Calculated properties

formula & space group & case & functional & remark & result & observed \\
\hline
trigonal CdHgS2 & P3m1 & +2% uniaxial strain along [0001] & PBEsol & without LO-TO splitting & highest Γ-point phonon frequency 287 cm^-1 & - \\
FePdNi2 & R3m & -3% uniaxial strain along [0001] & AM05 & - & computed band gap Eg 0.00 eV & - \\
rhombohedral AlCu & R-3m & on the lattice of NiCu & PW91 & - & density of electronic states g(E) within roughly 0.2 eV on either side of the Fermi level 0.306 states/eV per atom; mean magnitude of the group velocity on the Fermi surface 7.245 10⁵ m/s & - \\
hexagonal zinc oxide & P63mc & - & PBE & - & harmonic mean of the directional hole effective masses 0.378 m₀; Voigt–Reuss–Hill shear modulus 41.28 GPa; VRH Young's modulus 111.9 GPa; elastic stiffness constant C11 188.4 GPa; elastic stiffness constant C12 111.1 GPa & ZnO (wurtzite, P63mc): hole mass 0.59 m_e (single value), shear modulus 45 GPa, Young's modulus 124 GPa (Voigt average from measured single-crystal stiffnesses) \\
anatase titanium dioxide & I41/amd & -3% biaxial strain in the (100) plane, other dimensions held & HSEsol & - & computed band gap Eg 3.60 eV & unstrained TiO2 (I41/amd): optical gap 3.2 eV (the edge, not the first allowed direct transition, at room temperature, by optical absorption) \\
monoclinic Mg3Zn5O8 & Cm & -2.25% biaxial strain in the (100) plane & rigid-ion Morse (force field) & - & ΔE vs. the undeformed cell 6.816 meV/atom; mean in-plane stress σ∥ (positive = tensile) -4.275 GPa & - \\
TiVO4 & - & 2D slab & PBE & - & work function Φ 6.29 eV & - \\
tetragonal Mn6PtNiN2 & P4/mmm & +1.2% biaxial strain in the (001) plane & LDA & - & length of lattice vector a 3.707 Å; cell length c 7.275 Å; ρ_calc 10.15 g cm⁻³; mean nearest-neighbor separation 1.985 Å; min. N–1NN distance 1.805 Å; maximum distance from N to its first-shell neighbors 1.854 Å & - \\
Ba2ZrTiO6 & Amm2 & +3% biaxial strain in the (001) plane, other dimensions held & PET-OMat-S (machine-learned potential) & - & ΔE vs. the undeformed cell 24.11 meV/atom; mean in-plane stress σ∥ (positive = tensile) 8.229 GPa & - \\
InAlPAs & R3m & +2% biaxial strain in the (0001) plane & PET-OMat-S (machine-learned potential) & - & min. optical phonon freq. at Γ (imag. as negative) 65.92 cm^-1 & - \\
rhombohedral MgHgCu3S5 & R3m & - & PBEsol & - & density of electronic states g(E) within roughly 0.2 eV on either side of the Fermi level 0.580 states/eV per atom & - \\
trigonal Cd2HgZnS4 & P3m1 & P3m1 order with 30% unlike pairs & revPBE & doubtful: it includes the strain energy of another functional's geometry & E − E(P3m1 order, 20% unlike pairs) 1.068 meV/atom & - \\
LaYTaNbO8 & P2 & +1.5% biaxial strain in the (001) plane, other dimensions held & PBEsol & - & electron effective mass 2.70 m₀ & - \\
monoclinic GeSi5 & C2/m & -4.5% uniaxial strain along [010] & GFN1-xTB (tight binding) & - & volume 21.9 Å³ per atom & - \\
monoclinic PtPdNi2Si4 & Pm & +2.25% uniaxial strain along [010] & PBEsol & - & maximum distance from Si to its first-shell neighbors 2.761 Å; mean ε_trans -0.845 % & - \\
rhombohedral MgRuPBi & R3m & - & SevenNet-0 (machine-learned potential) & without LO-TO splitting & highest Γ-point phonon frequency 346 cm^-1 & - \\
tetragonal Co2NiAg & I4/mmm & - & AM05 & - & total magnetic moment per atom 0.98 μB/atom & - \\
monoclinic InAlO3 & Cc & +3% uniaxial strain along [010] & PBE & - & volume 15.6 Å³ per atom & - \\
rhombohedral LaYAl2O6 & R32 & +1.2% uniaxial strain along [11-20] & r2SCAN & - & static refractive index n(0) averaged over directions 2.038 & - \\
Ga4As3Sb & Cm & - & GFN1-xTB (tight binding) & - & volume 25.3 Å³ per atom & - \\
hexagonal Co4GeSi & P-6m2 & - & PBE & - & formation energy -0.22 eV atom⁻¹ & - \\
orthorhombic lanthanum tantalate & - & +3.6% biaxial strain in the (001) plane & PET-OMAD-S+D3(BJ) (machine-learned potential) & - & ΔE vs. the undeformed cell 26.33 meV/atom; mean in-plane stress σ∥ (positive = tensile) 7.715 GPa & - \\
cubic Rb3CsCl3I & Pm-3m & +1% uniaxial strain along [110] & PBE & - & electron effective mass 0.41 m₀ & - \\
tetragonal Ti4H5 & P-42m & +1.5% biaxial strain in the (001) plane & PBEsol & - & volume 8.9 Å³ per atom & - \\
Ge3SiO8 & C2 & - & r2SCAN & - & length of lattice vector a 7.046 Å; cell length b 7.041 Å; cell length c 7.024 Å; ρ_calc 3.564 g cm⁻³; mean nearest-neighbor separation 1.694 Å; ∠(a, c) of the conventional cell 90.01 degrees & - \\
monoclinic Ir2GeSi & P21/m & - & PBEsol & - & volume 14.8 Å³ per atom & - \\
cubic Ba2ZrSnO6 & Fm-3m & at 6 GPa & HSE06@PBE & - & computed lowest direct bandgap 6.551 eV & BaZr0.5Sn0.5O3 (alloy, Pm-3m) at ambient pressure: band gap 4.2 eV (UV-vis diffuse reflectance at room temperature) \\
Ge5CSi10 & P1 & - & PBE & doubtful: it includes the strain energy of another functional's geometry & formation energy 0.13 eV atom⁻¹ & - \\
cubic SnSi3C4 & P-43m & -1.2% uniaxial strain along [111] & PBEsol & - & volume 11.5 Å³ per atom & - \\
Sn5MgO6 & P4mm & +0.8% biaxial strain in the (001) plane & r2SCAN+D3(BJ) & - & volume 17.4 Å³ per atom & - \\
tetragonal K2CdF2Br2 & P4/mmm & - & PBEsol+D3 & doubtful: it includes the strain energy of another functional's geometry & formation energy -2.07 eV atom⁻¹ & - \\
monoclinic PdAg2Cu3Sn2 & Pm & -0.8% uniaxial strain along [100] & LDA & - & computed band gap Eg 0.00 eV & - \\